Simulation summary

| Formula | Space group | System | experiment | Theory | Remark | Result |
|---|---|---|---|---|---|---|
| Lu2Te4O11 | C2/c | (101) surface, against: InP | - | DFT (r2SCAN) | - | depth of the valence band maximum below the vacuum level in semilocal DFT 5.87 eV; EA (semi-local DFT) 2.00 eV |
| Mn5Ni8Ge3 | Pm-3m | - | - | DFT (r2SCAN) | - | crystal density 8.22 g/cm³; energy above the lowest-energy combination of other phases 46 meV per atom; atomization energy per atom 4.33 eV atom⁻¹; density of states at the Fermi energy 0.68 per eV per atom |
| Sr5P8 | C2/m | - | - | DFT (r2SCAN) | - | ΔEf -1.05 eV atom⁻¹ |
| YZnGa | P63/mmc | - | - | DFT (r2SCAN) | - | net magnetization 0.00 μ_B/atom |
| SrPdSi | P63/mmc | - | - | DFT (r2SCAN) | - | crystal density 5.21 g/cm³; energy above the lowest-energy combination of other phases 109 meV per atom; atomization energy per atom 4.22 eV atom⁻¹; density of states at the Fermi energy 0.97 per eV per atom |
| Sr3Al3Ge2SbO14 | P321 | - | - | hybrid DFT (HSE06) | - | calculated energy band gap 5.47 eV |
| V2Ru | I4/mmm | - | - | r2SCAN+rVV10 | - | elongation of the equilibrium crystal habit 1; flatness of the equilibrium crystal habit 1; weighted surface energy of the Wulff shape 3.47 J m-2; formation energy of a 5 nm nanoparticle -0.024 eV atom⁻¹; sphericity of the equilibrium crystal shape 0.97 |
| ordered In0.5Ga0.5Se0.5S0.5 | P-3m1 | (0001) surface | - | the study of adsorption in HSE06 (starting from r2SCAN's structures) | - | HSE06 adsorption energy of CO -0.01 eV |
| CoRh4 | R-3m | - | - | DFT (r2SCAN) | - | net magnetization 0.48 μ_B/atom |
| Pb5Te7 | C2/m | (001) surface | - | r2SCAN+rVV10 | perhaps lowered by a distortion | γ_surf 0.19 J m-2 |
| KSbTe2 | R-3m | - | - | r2SCANh | - | calculated smallest valence-to-conduction band separation at the same k-point 1.77 eV; bandgap calculated with spin–orbit coupling (SOC) 1.15 eV; crystal density 4.84 g/cm³; energy above the lowest-energy combination of other phases 10 meV per atom |
| La2Pt2In | P4/mbm | - | - | DFT (r2SCAN) | - | crystal density 10.49 g/cm³; energy above the lowest-energy combination of other phases 10 meV per atom; atomization energy per atom 5.49 eV atom⁻¹; density of states at the Fermi energy 0.64 per eV per atom |
| Sc2Mg | Cmcm | - | - | DFT (PBEsol) | - | crystal density 2.75 g/cm³; energy above the lowest-energy combination of other phases -6 meV per atom; density of states at the Fermi energy 1.39 per eV per atom |
| Ag8Hg8FeSb7Se16 | P1 | - | - | r2SCAN+rVV10 | - | ΔEf -0.14 eV atom⁻¹ |
| 2H-WSe2 | P63/mmc | scheme: MBD-FI, parts: layers | - | HSE06 without dispersion (on r2SCAN+rVV10's structures) | - | HSE06 exfoliation energy without dispersion correction -2.2 meV/Å² |
| Fe2Pt5 | C2/c | - | - | DFT (r2SCAN) | - | net magnetization 1.21 μ_B/atom |
| TaFeB3 | Cmcm | (131) surface | - | DFT (r2SCAN) | on (131), O next to Ta, H to B, Fe and Ta | EFS(H2O dissociation, adjacent fragments, r²SCAN) -1.10 eV |
| LuAlO3 | Pnma | - | - | DD-r2SCANH with spin-orbit coupling | - | calculated energy band gap 9.15 eV |
| V3Co20B6 | Fm-3m | - | - | DFT (r2SCAN) | - | shear modulus of elasticity 116 GPa; Young's modulus 301 GPa |
| Ag2InGaSe4 | I-4 | - | AgGa0.5In0.5Se2 (alloy, I-42d): band gap = 1.4 eV (optical transmission edge) | hybrid DFT (HSE06) | - | calculated smallest valence-to-conduction band separation at the same k-point 1.18 eV; bandgap calculated with spin–orbit coupling (SOC) 1.12 eV |
| B4C | Cm | - | B4C (R-3m): band gap = 2.09 eV (optical measurements) | hybrid DFT (HSE06) | - | calculated energy band gap 3.79 eV |
| Pr2WN4 | Fddd | - | - | hybrid DFT (HSE06) | 4f levels left out | calculated energy band gap 2.15 eV |
| Y3Cu2Al7 | R-3m | - | - | DFT (r2SCAN) | - | calculated energy band gap 0.00 eV |
| Ga32Al15SbO72 | P3 | - | - | DFT (r2SCAN) | - | crystal density 5.77 g/cm³; energy above the lowest-energy combination of other phases 47 meV per atom; atomization energy per atom 5.34 eV atom⁻¹ |